Simulation summary

In experiments on unstrained Si3N4 (amorphous), the band gap is 5.0 eV (298 K). At the DFT-LDA level, silicon nitride (I-43d, #220) (on the lattice of Ge3N4) shows a calculated band gap of 2.55 eV.
According to DFT (PBEsol), Ru4RhCoAl6 (P4mm) (+0.75% biaxial strain in the (001) plane) has a strain normal to the (001) plane of -0.585 %.
At the DFT (PBE) level, ZnCu7 (P2/m, #10) (-0.8% biaxial strain in the (001) plane) shows a volume of 12.1 Å³/atom.
At the DFT (PBE) level, Ga4AsSb3 (Amm2, #38) (+0.5% uniaxial strain along [010]) shows a longest distance from As to its first shell of neighbours of 2.586 Å and a mean transverse strain of -0.110 %.
According to SevenNet-l3i5 (machine-learned potential), Ga5CoLu (P4/mmm, #123) (-3% uniaxial strain along [001]) has a volume of 16.9 Å³/atom.
According to PBE+D3(BJ), BiSb3Te6 (R3m) has a volume of 32.0 Å³/atom.
According to DFT (PBEsol), a two-dimensional (2D) nanosheet of carbon (+3.2% biaxial strain in its plane) (remark: without LO-TO splitting) has a highest zone-center phonon frequency of 1401 cm-1.
Experiment gives unstrained ZrTiO4 (alloy, Pbcn) a band gap of 3.65 eV (diffuse reflectance at room temperature). According to RPBE, zirconium titanate (Cmmm, #65) (+2.25% shear strain between [100] and [001]) has a calculated band gap of 2.14 eV.
Measurements on ZnSO4 (Pnma) at ambient pressure find a volume of 11.55 Å³/atom (diffraction). According to vdW-DF-cx, zinc sulfate (F-43m, #216) (at 6 GPa) has a volume of 18.7 Å³/atom.
According to PBE+U, TiSi3O8 (Cmmm, #65) (on the lattice of SnSi3O8) has a calculated smallest direct gap of 2.165 eV.
At the DFT-LDA level, SnO (Fm-3m) (remark: doubtful: it includes the strain energy of another functional's geometry) shows an energy relative to the Cmce (form 1) structure of 325.9 meV/atom.
At the r2SCAN meta-GGA level, a two-dimensional (2D) nanosheet of TiSnSSe3 shows a mean distance to the nearest neighbour of 2.557 Å, a height between the outermost atoms of 3.117 Å, a lattice constant a of 3.648 Å, a lattice constant b of 6.509 Å and a mean distance from the Ti site to its 6 nearest neighbours of 2.554 Å.
In the lab, In2Mn2O7 (cubic pyrochlore, Fd-3m) shows a = 9.711 Å (300 K, powder XRD). According to DFT (PBEsol), In2Mn2O7 (Fd-3m) (no spin) has a lattice constant a of 9.687 Å, a density of 6.598 g/cm³ and a mean distance to the nearest neighbour of 1.921 Å.
At the MACE-MPA-0 (machine-learned potential) level, ZrCuN2 (R-3m, #166) shows a lowest optical phonon at the zone centre (negative if imaginary) of -88.36 cm⁻¹.
According to DFT (PBE), a sheet of WMoO4 has an electron affinity of 5.45 eV.
When unstrained WMoSe4 (alloy, P63/mmc) is measured, the smallest direct gap is 1.56 eV (optical absorption at room temperature). At the GFN1-xTB (tight binding) level, WMoSe4 (P-3m1) (+3% biaxial strain in the (0001) plane, other dimensions held) (remark: doubtful: it relaxed to a cell whose proportions differ from the given one's by over 8%) shows a calculated smallest direct gap of 0.962 eV.
According to PBEsol+D3(BJ), Zn4RbAs3 (P4/mmm, #123) (-0.8% uniaxial strain along [110]) has an energy relative to the unstrained cell of 0.238 meV/atom and a uniaxial stress, positive in tension of -0.404 GPa.
At the DFT (PBE) level, CuPt-ordered Ga2PAs (R3m) shows a volume of 22.2 Å³/atom.
At the PET-OMAD-S (machine-learned potential) level, In3NPAs (P3m1, #156) shows a lowest optical phonon at the zone centre (negative if imaginary) of 37.02 cm⁻¹.
Experimentally, unstrained PtSi (B31, Pnma) has a band gap of 0 eV (a metal, no gap). According to DFT (PBE), MnP-type platinum silicide (+2% uniaxial strain along [100], other dimensions held) has a calculated band gap of 0.00 eV.
At the PET-OMAD-S (machine-learned potential) level, α-germanium nitride (-1.6% biaxial strain in the (0001) plane) shows an energy relative to the unstrained cell of 6.913 meV/atom and a mean in-plane stress, positive in tension of -5.560 GPa.
In the lab, TiO (C2/m) shows a formation enthalpy of -2.8121 eV/atom (alpha). According to SevenNet-l3i5 (machine-learned potential), monoclinic titanium monoxide has a formation energy of -2.50 eV/atom.
At the DFT (PBEsol) level, InScO3 (R3c, #161) shows a mean electron effective mass of 0.39 m_e.
At the rVV10 level, Cd3Sn5O8 (Cm, #8) (on the lattice of Sn5Ge3O8) shows a mean distance to the nearest neighbour of 2.202 Å and a mean distance from the Cd site to its 2 nearest neighbours of 2.300 Å.
According to HSE06 hybrid DFT, ZrHfSiO6 (P2221) (P2221 order with 0% unlike pairs) has a calculated band gap of 6.26 eV.
According to MACE-MPA-0 (machine-learned potential), TiZrGe2 (Pmma, #51) (-2% biaxial strain in the (001) plane) (remark: doubtful) has an energy relative to the unstrained cell of 14.82 meV/atom and a mean in-plane stress, positive in tension of -7.031 GPa.
At the DFT (PBE) level, Mn2Ta4B (Fd-3m, #227) shows a volume of 14.7 Å³/atom.
As measured, FeP (Pnma) has a volume of 11.80 Å³/atom (diffraction). At the DFT (PBEsol) level, murashkoite (iron monophosphide) shows a volume of 11.0 Å³/atom.
According to r2SCAN meta-GGA, Nb2CuAl (Pmmm) (+1% biaxial strain in the (001) plane) has a density of states within about 0.2 eV of the Fermi level of 0.624 states/eV per atom, an energy relative to the unstrained cell of 2.724 meV/atom and a mean in-plane stress, positive in tension of 2.583 GPa.
According to DFT (PBEsol), GaIn2N3 (P3m1, #156) (-4.5% biaxial strain in the (0001) plane, other dimensions held) (remark: doubtful: the gap is so narrow that the bands may be crossed or inverted) has a calculated band gap of 0.05 eV.
At the DFT (PBE) level, Y2OTe2 (P-6m2, #187) shows a bulk modulus of 59 GPa.
According to PET-OMAD-S (machine-learned potential), orthorhombic ZnGeN2 (Pna21) (-3% biaxial strain in the (001) plane) has an energy relative to the unstrained cell of 26.17 meV/atom and a mean in-plane stress, positive in tension of -12.76 GPa.